{"formula": "Co3AlSi5", "sg": "C2/c", "xc": "r2SCAN meta-GGA", "V/N [Å3/atom]": 13}
{"formula": "Sn3Mg4Ba2Sb", "sg": "P-4m2, No. 115", "xc": "r2SCAN meta-GGA", "V/N [Å3/atom]": 29}
{"formula": "Li4Ni5Co3O16", "sg": "Cm", "xc": "r2SCAN+U", "V/N [Å3/atom]": 9}
{"formula": "Cu4SrS3", "sg": "Cmcm, No. 63", "xc": "r2SCAN meta-GGA", "V/N [Å3/atom]": 17}
{"formula": "Ag2SbAsTe4", "sg": "P2/m", "xc": "r2SCAN+rVV10", "V/N [Å3/atom]": 26}
{"formula": "Pd12Mn3Ti", "sg": "P4/mmm, No. 123", "xc": "r2SCAN meta-GGA", "V/N [Å3/atom]": 15}
{"formula": "Hg2Cs3Br7", "sg": "Cmmm, No. 65", "xc": "r2SCAN+rVV10", "V/N [Å3/atom]": 35}
{"formula": "Pd2RuYB", "sg": "P4/mmm, No. 123", "xc": "r2SCAN meta-GGA", "V/N [Å3/atom]": 15}
{"formula": "Mo4Y2BaO16", "sg": "C2/c, No. 15", "xc": "r2SCAN meta-GGA", "V/N [Å3/atom]": 14}
{"formula": "Tl2Ni(CN)4", "sg": "P21/c", "experiment": "volume = 18.55 Å³/atom (293 K, diffraction)", "xc": "r2SCAN meta-GGA", "V/N [Å3/atom]": 18}
{"formula": "Al2AuCr", "sg": "P4/mmm, No. 123", "xc": "r2SCAN meta-GGA", "V/N [Å3/atom]": 15}
{"formula": "Pt10YSr", "sg": "Pmmm, No. 47", "xc": "r2SCAN meta-GGA", "V/N [Å3/atom]": 18}
{"formula": "V4Cr2O13", "sg": "P2_1/c, No. 14", "experiment": "volume = 14.33 Å³/atom (298 K, diffraction)", "xc": "r2SCAN+U", "V/N [Å3/atom]": 14}
{"formula": "Mg4TiZn5", "sg": "P4/mmm", "xc": "r2SCAN meta-GGA", "V/N [Å3/atom]": 17}
{"formula": "FrKI2", "sg": "R-3m", "xc": "r2SCAN+rVV10", "V/N [Å3/atom]": 51}
{"formula": "Au4NbTa", "sg": "Cmmm, No. 65", "xc": "r2SCAN meta-GGA", "V/N [Å3/atom]": 17}
{"formula": "In4P6S18", "sg": "P2_1/c, No. 14", "experiment": "volume = 22.39 Å³/atom (diffraction)", "xc": "r2SCAN+rVV10", "V/N [Å3/atom]": 22}
{"formula": "PuKCl5", "sg": "C2/c, No. 15", "xc": "r2SCAN+rVV10", "V/N [Å3/atom]": 30}
{"formula": "NH4LiBeF4", "sg": "Pna2_1, No. 33", "experiment": "NH4LiBeF4 (Pca21): volume = 9.35 Å³/atom (diffraction)", "xc": "r2SCAN meta-GGA", "V/N [Å3/atom]": 9}
{"formula": "SrV2(PO4)2·2H2O", "sg": "C2/m, No. 12", "xc": "r2SCAN+U", "V/N [Å3/atom]": 10}
{"formula": "AlB2", "sg": "P6/mmm, No. 191", "xc": "r2SCAN meta-GGA", "V/N [Å3/atom]": 8}
{"formula": "Pd2SnSe3", "sg": "P-3m1", "xc": "r2SCAN meta-GGA", "V/N [Å3/atom]": 21}
{"formula": "InPtPdSc", "sg": "F-43m, No. 216", "xc": "r2SCAN meta-GGA", "V/N [Å3/atom]": 17}
{"formula": "PuCrPbO6", "sg": "P-31c, No. 163", "xc": "r2SCAN+U", "V/N [Å3/atom]": 14}